Task: estimate the LDA result for Mn2Fe3Al4 (P-3m1) (at 8 GPa).
Answer: magnetization M 0.53 μB/atom

Q: What does LDA give for VTi3S6Se2 (#156)?
A: The magnetization M is 0.06 μB/atom.

Task: estimate the mBEEF result for Ga3Co4Ta (#139).
Answer: magnetization M 0.34 μB/atom

Task: estimate the LDA result for Co5Ti (#216).
Answer: magnetization M 0.92 μB/atom

Q: What does WC give for Fe3Pt2Ni (C2/m) (at 9 GPa)?
A: The magnetization M is 1.56 μB/atom.

In experiments on FeGaO3 (orthorhombic Pc2_1n, Pna21), the saturation moment per atom is 0.09 μB (ceramic, 5 K, vibrating sample magnetometry).
Q: What does r²SCAN give for gallium ferrite (#194) (up-up-down-down antiferromagnetic order)?
A: The magnetization M is 0.00 μB/atom.

Q: What does vdW-DF-C09 give for CuSn2O3 (#11)?
A: The magnetization M is 0.00 μB/atom.

Task: estimate the OFR2 result for SnCuNi2 (#123) (in the unit cell of Pd2CuSn).
Answer: magnetization M 0.00 μB/atom

Task: estimate the PBEsol result for CoB2O4 (C2/c) (spins up-down-up-down).
Answer: magnetization M 0.00 μB/atom

Q: What does PBEsol give for C12H36Br2P4Tc (#121) (under an applied pressure of 1 GPa)?
A: The magnetization M is 0.02 μB/atom.

Task: estimate the vdW-DF2 result for MnRbSb (#129).
Answer: magnetization M 0.00 μB/atom

Q: What does LDA give for GaFe3Mg2 (#166)?
A: The magnetization M is 0.83 μB/atom.

Q: What does r²SCAN give for InAl2Co5 (#65)?
A: The magnetization M is 0.76 μB/atom.

Task: estimate the PBEsol+SOC result for Ir2CoAl4 (P4/mmm) (on the lattice of Cu2CoAl4).
Answer: magnetization M 0.04 μB/atom

Q: What does HSE06+D3(BJ) give for V2S3Se (P3m1) (on the lattice of Cr2S3Se)?
A: The magnetization M is 0.33 μB/atom.

Q: What does WC give for Pt4Ni3Co (#139)?
A: The magnetization M is 0.68 μB/atom.